Calculated properties

Calculations on CoHg5O6 (P3m1) with CHGNet 0.3.0 (machine-learned potential) (remark: doubtful: it relaxed to a cell whose proportions differ from the given one's by over 8%) yield an elastic modulus C44 of 15.43 GPa, a polycrystalline Poisson's ratio ν (Hill average) of 0.438, a longitudinal sound velocity vl (polycrystalline) of 3.505 km/s, a shear sound speed (polycrystalline) of 1.166 km/s and a Debye temperature ΘD from the average sound velocity of 153.3 K.
Calculations on Ba2MnTaO6 (P4/mmm) with PET-OMat-S (machine-learned potential) yield an elastic modulus C44 of 85.48 GPa, a polycrystalline Poisson's ratio ν (Hill average) of 0.229, a longitudinal sound velocity vl (polycrystalline) of 5.703 km/s, a shear sound speed (polycrystalline) of 3.382 km/s and a Debye temperature ΘD from the average sound velocity of 462.1 K.
With MACE-MPA-0 (machine-learned potential), we obtain for GaAl₅N₃As₃ (P3m1) an elastic modulus C44 of 39.62 GPa, a polycrystalline Poisson's ratio ν (Hill average) of 0.346, a longitudinal sound velocity vl (polycrystalline) of 6.157 km/s, a shear sound speed (polycrystalline) of 2.987 km/s and a Debye temperature ΘD from the average sound velocity of 396.3 K.
With SevenNet-l3i5+D3(BJ) (machine-learned potential), we obtain for ordered Hg₀.₅Zn₀.₅Se₀.₅Te₀.₅ (R3m) an elastic modulus C44 of 10.64 GPa, a polycrystalline Poisson's ratio ν (Hill average) of 0.370, a longitudinal sound velocity vl (polycrystalline) of 3.116 km/s, a shear sound speed (polycrystalline) of 1.416 km/s and a Debye temperature ΘD from the average sound velocity of 155.3 K.
Calculations on Bi₂FeGaO₆ (bismuth iron gallium oxide) (R3) with MACE-MPA-0 (machine-learned potential) yield an elastic modulus C44 of 38.61 GPa, a polycrystalline Poisson's ratio ν (Hill average) of 0.305, a longitudinal sound velocity vl (polycrystalline) of 4.343 km/s, a shear sound speed (polycrystalline) of 2.301 km/s and a Debye temperature ΘD from the average sound velocity of 326.9 K.
Calculations on zirconium nitride (Fm3̄m) (on the lattice of TiN) with PBE yield an elastic modulus C44 of 127.1 GPa.
Calculations on ordered HgSe₀.₇₅Te₀.₂₅ (P3m1) with SevenNet-l3i5 (machine-learned potential) yield an elastic modulus C44 of 9.59 GPa, a polycrystalline Poisson's ratio ν (Hill average) of 0.374, a longitudinal sound velocity vl (polycrystalline) of 2.667 km/s, a shear sound speed (polycrystalline) of 1.195 km/s and a Debye temperature ΘD from the average sound velocity of 125.8 K.
Calculations on YPd₂Si₂ (yttrium palladium silicide) (I4/mmm) with PET-MAD-S 1.6 (machine-learned potential) yield an elastic modulus C44 of 77.17 GPa, a polycrystalline Poisson's ratio ν (Hill average) of 0.308, a longitudinal sound velocity vl (polycrystalline) of 5.399 km/s, a shear sound speed (polycrystalline) of 2.845 km/s and a Debye temperature ΘD from the average sound velocity of 368.8 K.
Calculations on CoPd₂Si₆ (cobalt palladium silicide) (I4/mmm) with PET-OMat-S (machine-learned potential) yield an elastic modulus C44 of 26.70 GPa.
With Stillinger-Weber (force field), we obtain for CdZn₅Se₃Te₃ (P3m1) an elastic modulus C44 of 24.12 GPa, a polycrystalline Poisson's ratio ν (Hill average) of 0.318, a longitudinal sound velocity vl (polycrystalline) of 4.335 km/s, a shear sound speed (polycrystalline) of 2.240 km/s and a Debye temperature ΘD from the average sound velocity of 251.1 K.
With SevenNet-0 (machine-learned potential), we obtain for Ru3Co2Ni (P-3m1) an elastic modulus C44 of 34.51 GPa.
With WC, we obtain for half-Heusler TaFeSb (F4̄3m) an elastic modulus C44 of 84.03 GPa, a polycrystalline Poisson's ratio ν (Hill average) of 0.285, a longitudinal sound velocity vl (polycrystalline) of 5.316 km/s, a shear sound speed (polycrystalline) of 2.916 km/s and a Debye temperature ΘD from the average sound velocity of 374.8 K.
With MACE-MPA-0+D3(BJ) (machine-learned potential), we obtain for InAlS₃ (indium aluminum sulfide) (R32) an elastic modulus C44 of 27.58 GPa, a polycrystalline Poisson's ratio ν (Hill average) of 0.344, a longitudinal sound velocity vl (polycrystalline) of 5.776 km/s, a shear sound speed (polycrystalline) of 2.820 km/s and a Debye temperature ΘD from the average sound velocity of 351.0 K.
Measurements on ErAl2 (Fd-3m) find an ordered moment of 8.8 μB (for Er, neutron diffraction). Calculations on C15 erbium dialuminide with r2SCAN yield an elastic modulus C44 of 64.56 GPa, a highest spin magnetic moment among all atomic sites of 3.022 μ_B, a polycrystalline Poisson's ratio ν (Hill average) of 0.173, a longitudinal sound velocity vl (polycrystalline) of 5.314 km/s, a shear sound speed (polycrystalline) of 3.343 km/s and a Debye temperature ΘD from the average sound velocity of 406.0 K.
With SevenNet-l3i5 (machine-learned potential), we obtain for PdCo₂Si₃ (palladium cobalt silicide) (P4mm) (remark: doubtful: it relaxed to a cell whose proportions differ from the given one's by over 8%) an elastic modulus C44 of 83.00 GPa.
Experiment gives W (Im-3m) a C44 of 160.7 GPa (single crystal, 298 K), a Poisson's ratio of 0.28 (wire), a longitudinal speed of sound of 5220 m/s (298 K, annealed), a transverse speed of sound of 2887 m/s (293 K) and a Debye temperature of 405 K (calorimetric, from specific heat at very low temperatures). Calculations on tungsten with PBEsol yield an elastic modulus C44 of 152.0 GPa, a polycrystalline Poisson's ratio ν (Hill average) of 0.290, a longitudinal sound velocity vl (polycrystalline) of 5.243 km/s, a shear sound speed (polycrystalline) of 2.853 km/s and a Debye temperature ΘD from the average sound velocity of 378.3 K.
Calculations on thallium indium disulfide-III with PBEsol yield an elastic modulus C44 of 25.11 GPa, a polycrystalline Poisson's ratio ν (Hill average) of 0.299, a longitudinal sound velocity vl (polycrystalline) of 3.584 km/s, a shear sound speed (polycrystalline) of 1.921 km/s and a Debye temperature ΘD from the average sound velocity of 223.5 K.
With GFN1-xTB (tight binding), we obtain for NaAg₃I₄ (sodium silver iodide) (P4̄3m) an elastic modulus C44 of 9.03 GPa.
Experimentally, Pd (Fm-3m) has a C44 of 70.8 GPa (fcc, single crystal), a Poisson's ratio of 0.374, a longitudinal speed of sound of 4.68 km/s, a transverse speed of sound of 1900 m/s (fcc) and a Debye temperature of 275 K (from elastic constants, elastic constants extrapolated to 0 K). Calculations on palladium with LDA yield an elastic modulus C44 of 85.86 GPa, a polycrystalline Poisson's ratio ν (Hill average) of 0.390, a longitudinal sound velocity vl (polycrystalline) of 4.965 km/s, a shear sound speed (polycrystalline) of 2.112 km/s and a Debye temperature ΘD from the average sound velocity of 294.4 K.
Calculations on PbSiGe₂ (P4̄m2) (on the lattice of SnSiGe2) with PET-OMAD-S (machine-learned potential) yield an elastic modulus C44 of 29.79 GPa.
With PBEsol, we obtain for NaCl-type zinc selenide an elastic modulus C44 of 35.88 GPa.
Calculations on La₃FeAl₂O₉ (lanthanum iron aluminum oxide) (P4/mmm) with MACE-MPA-0 (machine-learned potential) yield an elastic modulus C44 of 119.0 GPa, a polycrystalline Poisson's ratio ν (Hill average) of 0.252, a longitudinal sound velocity vl (polycrystalline) of 7.186 km/s, a shear sound speed (polycrystalline) of 4.136 km/s and a Debye temperature ΘD from the average sound velocity of 606.4 K.
Calculations on ordered In₀.₅Ga₀.₂₅Al₀.₂₅Sb (P3m1) with PET-MAD-S 1.6 (machine-learned potential) yield an elastic modulus C44 of 19.38 GPa.
With PET-OMat-S (machine-learned potential), we obtain for Bi₂RuFeO₆ (bismuth ruthenium iron oxide) (R3) an elastic modulus C44 of 36.66 GPa, a polycrystalline Poisson's ratio ν (Hill average) of 0.356, a longitudinal sound velocity vl (polycrystalline) of 4.191 km/s, a shear sound speed (polycrystalline) of 1.981 km/s and a Debye temperature ΘD from the average sound velocity of 280.6 K.
Calculations on ordered FeGe₀.₂₅Si₀.₇₅ (R3) with PET-OMat-S (machine-learned potential) yield an elastic modulus C44 of 118.5 GPa.
Calculations on In₂GaScSb₄ (indium gallium scandium antimonide) (P3m1) with MACE-MPA-0+D3(BJ) (machine-learned potential) yield an elastic modulus C44 of 5.42 GPa.
With EAM (force field), we obtain for TiCu (P-6m2) (remark: doubtful: it relaxed to a cell whose proportions differ from the given one's by over 8%) an elastic modulus C44 of 37.02 GPa.
With PET-OMAD-S (machine-learned potential), we obtain for AgSrAs (silver strontium arsenide) (P4₂/mmc) an elastic modulus C44 of 4.50 GPa.
Experiment gives unstrained CdTe (zincblende, F-43m) a Poisson's ratio of 0.41, a longitudinal speed of sound of 3.35 km/s, a transverse speed of sound of 1.7 km/s (300 K) and a Debye temperature of 160 K (calorimetric, low-temperature limit). With rev-vdW-DF2, we obtain for CdTe (Fm-3m) (on the lattice of SnTe) an elastic modulus C44 of 12.93 GPa, a polycrystalline Poisson's ratio ν (Hill average) of 0.246, a longitudinal sound velocity vl (polycrystalline) of 2.460 km/s, a shear sound speed (polycrystalline) of 1.427 km/s and a Debye temperature ΘD from the average sound velocity of 145.8 K.
With SevenNet-l3i5 (machine-learned potential), we obtain for Hf₃Si₃N₈ (R3) an elastic modulus C44 of 65.16 GPa, a polycrystalline Poisson's ratio ν (Hill average) of 0.308, a longitudinal sound velocity vl (polycrystalline) of 5.787 km/s, a shear sound speed (polycrystalline) of 3.047 km/s and a Debye temperature ΘD from the average sound velocity of 446.8 K.
With MACE-MPA-0 (machine-learned potential), we obtain for CdMnSe2 (R-3m) an elastic modulus C44 of 25.29 GPa.
In experiments on Ti (P63/mmc), the Poisson's ratio is 0.34 (>99% pure), the longitudinal speed of sound is 6.1 km/s (isotropic) and the transverse speed of sound is 3.12 km/s (at room temperature). In experiments on Ti (α, A3, P63/mmc), the Debye temperature is 415 K. Calculations on fcc titanium with PBE yield an elastic modulus C44 of 58.40 GPa, a polycrystalline Poisson's ratio ν (Hill average) of 0.348, a longitudinal sound velocity vl (polycrystalline) of 5.879 km/s, a shear sound speed (polycrystalline) of 2.837 km/s and a Debye temperature ΘD from the average sound velocity of 366.8 K.